Calculated properties

## Pb<sub>4</sub>SnTeS<sub>4</sub> (R3m, #160)
r²SCAN+rVV10 results
electron effective mass: 0.18 m0

## Tl<sub>2</sub>LaAcSe<sub>4</sub> (P2/m, #10)
r²SCAN+rVV10 results
electron effective mass: 1.20 m0

## Ti<sub>3</sub>O<sub>5</sub>(OH)<sub>2</sub> (C2/m, #12)
r²SCAN+rVV10 results
electron effective mass: 3.20 m0

## In2AlAs3 (I-4m2)
r²SCAN+rVV10 results
electron effective mass: 0.07 m0

## Bi2Cu2O2TeSe (P4mm)
r2SCAN results
electron effective mass: 0.28 m0

## Cd<sub>5</sub>ZnO<sub>6</sub> (C2/m, #12)
r2SCAN results
electron effective mass: 0.16 m0
measured: Cd5ZnO6 (alloy, Fm-3m): electron mass 0.17 m_e (film, 100 nm, ARPES)

## Be<sub>2</sub>(BO<sub>3</sub>)Cl (R-3c, #167)
r2SCAN results
electron effective mass: 0.52 m0

## NaVO<sub>2</sub>F<sub>2</sub> (P2<sub>1</sub>, #4)
r2SCAN results
electron effective mass: 3.20 m0

## TlPb<sub>2</sub>AlF<sub>8</sub> (P-1, #2)
r2SCAN results
electron effective mass: 0.74 m0

## Sc<sub>2</sub>(SO<sub>3</sub>)<sub>3</sub> (P6<sub>3</sub>/m, #176)
r2SCAN results
electron effective mass: 1.80 m0

## NaPtIO6 (P-31c)
r2SCAN results
electron effective mass: 3.00 m0

## Rb(H<sub>2</sub>SO<sub>4</sub>)(HSO<sub>4</sub>) (P2<sub>1</sub>/c, #14)
r2SCAN results
electron effective mass: 0.55 m0

## W(PO<sub>4</sub>)F (C2/c, #15)
r²SCAN+U results
electron effective mass: 3.80 m0

## C<sub>13</sub>H<sub>22</sub>O (P2<sub>1</sub>, #4)
r²SCAN+rVV10 results
electron effective mass: 11.00 m0

## Na<sub>2</sub>FeS<sub>2</sub> (Ibam, #72)
r2SCAN results
electron effective mass: 3.30 m0

## RbPdAsS<sub>4</sub> (I4/mcm, #140)
r²SCAN+rVV10 results
electron effective mass: 0.70 m0

## YBi<sub>2</sub>O<sub>4</sub>F (P4/mmm, #123)
r2SCAN results
electron effective mass: 0.29 m0

## CsCuAlF<sub>6</sub> (Pnma, #62)
r2SCAN results
electron effective mass: 14.00 m0

## Na<sub>3</sub>PaO<sub>4</sub> (Fmmm, #69)
r2SCAN results
electron effective mass: 24.00 m0

## Fe<sub>2</sub>P<sub>2</sub>O<sub>7</sub> (C2/m, #12)
r²SCAN+U results
electron effective mass: 19.00 m0

## C<sub>16</sub>H<sub>32</sub>N<sub>4</sub>O<sub>8</sub>S<sub>2</sub> (P-1, #2)
r²SCAN+rVV10 results
electron effective mass: 38.00 m0

## alpha-SrSiO<sub>3</sub>
r2SCAN results
electron effective mass: 0.48 m0

## Mn<sub>2</sub>VO<sub>6</sub> (P4<sub>2</sub>/mnm, #136)
r²SCAN+U results
electron effective mass: 1.20 m0

## AcAlSeO<sub>6</sub> (P312, #149)
r2SCAN results
electron effective mass: 0.63 m0